At the r2SCAN+D3(BJ) level, Zn6HfO8 in Fm-3m, No. 225 shows an ε_s of 23.2.

According to DFT (r2SCAN), InGa5PAs5 in P3m1, No. 156 (remark: without LO-TO splitting) has a highest phonon wavenumber at q = 0 (without LO–TO splitting) of 362 cm⁻¹.

According to PET-OMat-S+D3(BJ) (machine-learned potential), ScSi2NbO8 in I-4, No. 82 has an elastic stiffness c44 of 82.52 GPa, a Voigt-Reuss-Hill Poisson ratio ν_VRH of 0.304, a polycrystalline longitudinal sound velocity of 8.821 km/s, a polycrystalline transverse sound velocity of 4.684 km/s and a Θ_D (elastic) of 734.7 K.

At the DFT (LDA) level, Rh2ZnGa in P4/mmm, No. 123 shows an electronic DOS in a window of about ±0.2 eV centered on the Fermi energy of 0.267 states/eV per atom and a mean Fermi velocity ⟨v_F⟩ of 7.311 10⁵ m/s.

At the DFT (PBEsol) level, Sn2Ge3 in R-3m, No. 166 shows a volume of 27.5 A^3/atom.

At the DFT (r2SCAN) level, Sr2SnSe3 in P-3m1 (remark: without LO-TO splitting) shows a highest phonon wavenumber at q = 0 (without LO–TO splitting) of 182 cm⁻¹.

According to DFT (PBEsol), InAl4N5 in Imm2, No. 44 has a softest optical mode frequency at q = 0 (negative if unstable) of 121.9 cm⁻¹, an orientationally averaged electronic relative permittivity ε_r,∞ of 5.217, an average κ_L at room temperature of 76.18 W m-1 K-1, an average lattice thermal conductivity of the isotopically pure crystal at room temperature of 76.44 W m-1 K-1 and a n_∞ (orientational average) of 2.284. In the lab, Al0.8In0.2N (alloy, P63mc) shows an electronic permittivity of 4.57 (film, in the basal plane, 300 K, spectroscopic ellipsometry).

At the DFT (r2SCAN) level, MgPt2Ga in P4/mmm shows an electronic DOS in a window of about ±0.2 eV centered on the Fermi energy of 0.203 states/eV per atom, a mean Fermi velocity ⟨v_F⟩ of 11.56 10⁵ m/s, a G_Hill of 69.76 GPa, a modulus of elasticity (Hill average) of 184.2 GPa, an elastic stiffness c11 of 247.4 GPa and an elastic stiffness c12 of 138.2 GPa.

At the r2SCAN+D3(BJ) level, Hf2SnS6 in P-3m1, No. 164 (P = 1.5 GPa) (remark: without LO-TO splitting) shows a highest phonon wavenumber at q = 0 (without LO–TO splitting) of 370 cm⁻¹.

According to vdW-DF2, MgSnZn2O4 in Pmm2, No. 25 has a softest optical mode frequency at q = 0 (negative if unstable) of 99.00 cm⁻¹.

At the r2SCAN+D3(BJ) level, MgHgZn3Se5 in R3m, No. 160 shows a conduction-band effective mass of 0.11 m0.

At the vdW-DF-cx level, NaAsSe2 in R-3m, No. 166 shows a softest optical mode frequency at q = 0 (negative if unstable) of 69.71 cm⁻¹.

At the hybrid DFT (HSE06) level, Pb2Sn2ZnTe5 in P3m1, No. 156 shows an E_f of -0.39 eV/atom.

According to DFT (r2SCAN), CuGa3Sb2Te2 in P-4m2, No. 115 has a volume of 28.1 A^3/atom.

According to DFT (r2SCAN), rubidium monosilicide in P-62m, No. 189 has a theoretical density of 2.027 g cm⁻³, a mean nearest-neighbour (NN) spacing of 2.930 Å, an a-axis length of 9.438 Å, a c lattice constant of 7.236 Å and an average distance from the Si site to its first coordination shell of 2.121 Å.

According to DFT (PBEsol), CdCo3O4 in R-3m, No. 166 (remark: not the ground state) has an electronic DOS in a window of about ±0.2 eV centered on the Fermi energy of 1.193 states/eV per atom, a spin polarization near the Fermi level of -76.70 %, a G_Hill of 25.27 GPa, a modulus of elasticity (Hill average) of 72.33 GPa, an elastic stiffness c11 of 229.9 GPa and an elastic stiffness c12 of 179.9 GPa.

According to hybrid DFT (HSE06), MnGaGe in P4/nmm, No. 129 (-2.4% uniaxial deformation along [100], cell otherwise fixed) (remark: doubtful) has a strain energy of 3.840 meV per atom and a uniaxial normal stress (compression negative) of -2.941 GPa.

At the PET-OMat-S+D3(BJ) (machine-learned potential) level, Y2Cl2I3Br in P1 shows a G_Hill of 4.28 GPa, a modulus of elasticity (Hill average) of 11.23 GPa and a Voigt-Reuss-Hill Poisson ratio ν_VRH of 0.313.

According to HSEsol, LiRbKSb in F-43m, No. 216 has a calculated electronic band gap of 0.55 eV.

According to DFT (PBEsol), HfPtSi in Pnma, No. 62 (remark: without LO-TO splitting) has a highest phonon wavenumber at q = 0 (without LO–TO splitting) of 400 cm⁻¹.

At the rVV10 level, Sc4Se3SCl4 in Fmm2, No. 42 (under biaxial strain of -1% in the (001) plane) (remark: without LO-TO splitting) shows a highest phonon wavenumber at q = 0 (without LO–TO splitting) of 318 cm⁻¹.

At the SCAN0 level, half-Heusler ZrCoAs (under biaxial strain of -1.2% in the (001) plane) shows a calculated direct band gap of 3.787 eV, a strain energy of 5.685 meV per atom and a mean in-plane stress σ_∥ (positive = tensile) of -4.553 GPa.

According to GFN1-xTB (tight binding), GaAl3P2As2 in Pmm2, No. 25 has a volume of 21.8 A^3/atom.

At the r2SCAN+rVV10 level, LaCoP in I4_1md, No. 109 (remark: doubtful: a missing or small moment may come from starting with too little spin, or none) shows an electronic DOS in a window of about ±0.2 eV centered on the Fermi energy of 0.981 states/eV per atom.